Computed values

Compound, Symmetry, System, Functional, Remark, Result, experimental value
rhombohedral PtNiSi4, "R-3m, no. 166", -, PET-OMat-S (machine-learned potential), -, bulk modulus 136 GPa, -
monoclinic Cu3In2ScO6, "C2/m, no. 12", -, GGA-PBEsol, -, mean distance from the Sc site to its 6 nearest neighbours 2.119 Å, -
trigonal In3Ga2AlAsN5, "P3m1, no. 156", pressure: 8 GPa, PBEsol0, -, calculated band gap 0.00 eV, -
monoclinic ordered Ga0.25Al0.75N, "Cm, no. 8", "Cm configuration, 42% heteroatomic pairs", WC, -, calculated band gap 3.58 eV, "Ga0.25Al0.75N (alloy, wurtzite, P63mc): band gap 5.25 eV (film, 300 K, deep-UV photoluminescence)"
WOS, P-6m2, -, rev-vdW-DF2, without LO-TO splitting, highest zone-center phonon 676 cm-1, -
monoclinic LiGaS2, "P21, no. 4", "+3.6% strain along [100], no Poisson relaxation", PET-OMAD-S (machine-learned potential), -, "energy relative to the unstrained cell 5.647 meV/atom; uniaxial stress, positive in tension 2.462 GPa", -
cubic BaTiO3, Pm-3m, +1% biaxial strain in the (111) plane, LDA, -, hole mass (harmonic mean over directions) 1.122 m_e, -
rhombohedral ordered In0.75Al0.25P, "R3m, no. 160", -, GGA-PBE, doubtful: it includes the strain energy of another functional's geometry, formation energy -0.33 eV/atom, -